DFT results

Compound, Space group, System, Method, Remark, Result, lab value
rhombohedral LaSr4, "R-3m, rhombohedral", -, LDA, -, density of states within about 0.2 eV of the Fermi level 1.621 states/eV per atom, -
orthorhombic Pb2ZrSnO6, "Pmm2, orthorhombic", -, r2SCAN, -, volume 14 Å³ per atom, -
rhombohedral InScO3, "R3c, rhombohedral", -, PBE, -, bulk modulus 162 GPa, -
Ge5Si2C, P3m1, +1.5% uniaxial strain along [11-20], GFN1-xTB (tight binding), -, volume 21 Å³ per atom, -
Rb2V2Sb2O7, P-3m1, -, PBE+U, -, net magnetic moment 0.0 μB per atom, -
monoclinic SnSi3CGe3, "Cm, monoclinic", under biaxial strain of +1.5% in the (010) plane, PBEsol, -, calculated band gap 0.0 eV, -
trigonal W3ZrS4Te4, "P3m1, trigonal", -, r2SCAN+D3(BJ), -, calculated band gap 0.0 eV, -
hexagonal WMo3Se8, "P-6m2, hexagonal", -, r2SCAN+D3(BJ), without LO-TO splitting, highest zone-center phonon frequency 357 cm⁻¹, -
H2CdO2, P-3m1, "+1% biaxial strain in the (0001) plane, other dimensions held", HSE06@PBE, -, calculated band gap 3.3 eV, "H2CdO2 (P-3m1): band gap = 4.45 eV (nanostructure, 40 nm, optical absorption)"
rhombohedral BiSb3S6, "R3m, rhombohedral", -, SevenNet-l3i5+D3(BJ) (machine-learned potential), -, shear modulus (Hill average) 21.09 GPa; Young's modulus (Hill average) 54.92 GPa; elastic constant C11 86.46 GPa; elastic constant C12 36.54 GPa; elastic constant C13 34.05 GPa; elastic constant C33 50.35 GPa, -
matlockite-type BaFCl, "P4/nmm, tetragonal", -, PBE, -, lowest optical phonon at the zone centre (negative if imaginary) 75.84 cm⁻¹; mean electronic relative permittivity 2.918; long-wavelength refractive index (mean over directions) 1.708; birefringence (extraordinary less ordinary index) -0.011, "refractive index = 1.64 (tetragonal, single value)"
MoVTi2Se8, P2/m, on the lattice of MoVSn2Se8, r2SCAN, -, density of states within about 0.4 eV of the Fermi level 0.450 states/eV per atom; spin polarisation near the Fermi level 58.99 %; largest spin moment on one atom 1.672 μB, -